Experimentally, unstrained CoSi2 (Fm-3m) has a volume of 12.87 Å³/atom (diffraction). Within DFT-r2SCAN, fluorite-type CoSi$_{2}$ (Fm$\bar{3}$m, cubic) (-1% biaxial strain in the (111) plane) is found to have a cell volume per atom of 12 Å³ per atom. As measured, PbSiO3 (P2/c) has a volume of 14.79 Å³/atom (diffraction). Within DFT-r2SCAN, PbSiO3 (Pm-3m) is found to have a cell volume per atom of 10 Å³ per atom. Within HISS, HgMg$_{3}$S$_{2}$Te$_{2}$ (Cm, monoclinic) is found to have a cell volume per atom of 28 Å³ per atom. Within HISS, TiTaCu (P4/nmm, tetragonal) (at 3 GPa) is found to have a cell volume per atom of 15 Å³ per atom. Within AM05, ScCoAl$_{5}$ (P4/mmm, tetragonal) is found to have a cell volume per atom of 16 Å³ per atom. La$_{3}$Zn$_{2}$Al (P4/mmm, tetragonal) was studied in SevenNet-l3i5 (machine-learned potential), where its cell volume per atom equals 27 Å³ per atom. Within PBEsol+D3(BJ), Cd$_{3}$HgTe$_{4}$ (R3m, rhombohedral) (+1.5% uniaxial strain along [1-100]) is found to have a cell volume per atom of 33 Å³ per atom. Nb$_{3}$WO$_{8}$ (Pm$\bar{3}$m, cubic) was studied in DFT-HSE06, where its cell volume per atom equals 10 Å³ per atom. Co$_{3}$Ga$_{2}$Al (P4/mmm, tetragonal) was studied in PET-OMat-S (machine-learned potential), where its cell volume per atom equals 12 Å³ per atom. AlBP2 (R3m) (+1% uniaxial strain along [0001]) was studied in r2SCANh, where its cell volume per atom equals 16 Å³ per atom. FeMn$_{3}$B$_{2}$ (Fmm2, orthorhombic) was studied in DFT-r2SCAN, where its cell volume per atom equals 8 Å³ per atom. Within DFT-r2SCAN, Pd$_{2}$Si$_{3}$ (P6$_{3}$/mmc, hexagonal) (+2.4% uniaxial strain along [0001]) is found to have a cell volume per atom of 16 Å³ per atom. ScBrI2 (C2/m) was studied in rVV10, where its cell volume per atom equals 35 Å³ per atom. SrPb$_{2}$Br$_{5}$Cl (Cm, monoclinic) was studied in DFT-PBEsol, where its cell volume per atom equals 34 Å³ per atom. Measurements on unstrained AgAlSe2 (I-42d) find a volume of 23.83 Å³/atom (diffraction). Within DFT-r2SCAN, AgAlSe$_{2}$ (P$\bar{4}$m2, tetragonal) (-0.75% biaxial strain in the (001) plane) is found to have a cell volume per atom of 24 Å³ per atom. Within DFT-r2SCAN, Cs$_{2}$PdTe$_{2}$ (Immm, orthorhombic) is found to have a cell volume per atom of 39 Å³ per atom. Within LAK, half-Heusler TiPtGe (F-43m) is found to have a cell volume per atom of 18 Å³ per atom. Experimentally, TaB2 (P6/mmm) has a volume of 8.98 Å³/atom (diffraction). Within DFT-r2SCAN, hexagonal TaB$_{2}$ is found to have a cell volume per atom of 9 Å³ per atom. VW (Cmmm, orthorhombic) was studied in mBEEF, where its cell volume per atom equals 14 Å³ per atom. Within DFT-PBEsol, Ga$_{2}$CS (I$\bar{4}$2d, tetragonal) (-2.4% biaxial strain in the (100) plane) (remark: doubtful: two programs disagree under PBEsol) is found to have a cell volume per atom of 15 Å³ per atom. Within DFT-r2SCAN, SrCaBi2O6 (R3) is found to have a cell volume per atom of 15 Å³ per atom. Mg2YSi2 (P4/mmm) (+0.8% biaxial strain in the (001) plane) was studied in WC, where its cell volume per atom equals 20 Å³ per atom. HfZr$_{5}$AuSn (Pmm2, orthorhombic) was studied in DFT-r2SCAN, where its cell volume per atom equals 21 Å³ per atom. InAl2N3 (Imm2) (+0.5% biaxial strain in the (010) plane) was studied in DFT-r2SCAN, where its cell volume per atom equals 12 Å³ per atom.